First-principles data

Crystal & Symmetry & Case & Functional & Remark & Result & measured \\
\hline
Ba₃Sc₂ZrO₉ & P3̄m1 & +1.5% biaxial strain in the (11-20) plane & LDA & - & density of states N(E) averaged over approximately EF ± 0.4 eV 0.815 states/eV per atom & - \\
ScTiSnN & P6̄m2 & - & HSE06 & doubtful: it includes the strain energy of another functional's geometry & enthalpy of formation -1.2 eV per atom & - \\
SrIn₂I₄ & C2/m & at 2 GPa & r2SCAN & - & atomic volume 39 A^3/atom & - \\
CdAl₃N & Pm3̄m & on the lattice of CdSc3N & HSE06 & - & density of states N(E) averaged over approximately EF ± 0.2 eV 0.426 states/eV per atom & - \\
SrZnO₂ & Cmcm & on the lattice of BaZnO2 & r2SCAN & - & lowest ω_opt(Γ) (< 0 if imaginary) 26.45 cm^-1; one-third of the trace of the high-frequency dielectric tensor 3.930; orientationally averaged refractive index in the long-wavelength limit 1.982 & - \\
Hf₄Te₃Se & I4mm & - & rVV10 & - & incompressibility 48 GPa & - \\
VWGe4 & C2/m & - & HISS & without LO-TO splitting & highest-frequency Γ mode without LO–TO splitting 300 cm^-1 & - \\
D019 YMg3 & P63/mmc & - & LDA & doubtful: it includes the strain energy of another functional's geometry & enthalpy of formation -0.1 eV per atom & - \\
Sn₅Se₃Te₂ & Immm & on the lattice of Pb5Se3Te2 & PET-OMat-S (machine-learned potential) & without LO-TO splitting & highest-frequency Γ mode without LO–TO splitting 133 cm^-1 & - \\
BaMg4Ga2Al & P4/mmm & - & PET-OMAD-S (machine-learned potential) & - & incompressibility 37 GPa & - \\
Fr2NaAlF6 & Fm-3m & - & PBEsol & - & atomic volume 17 A^3/atom & - \\
tiemannite (HgSe) & - & -3% biaxial strain in the (111) plane & HSE06 & - & atomic volume 29 A^3/atom & unstrained HgSe (F-43m): volume 27.98 Å³/atom (diffraction) \\